Computed values

Task: estimate the r2SCAN result for NiBaN in P4₂/mmc.
Answer: V/N 18.6 A^3/atom
Experimentally, NiBaN (Pnma) has a volume of 19.89 Å³/atom (diffraction).

Task: estimate the r2SCAN+rVV10 result for WVLiO₆ in P-1.
Answer: V/N 11.4 A^3/atom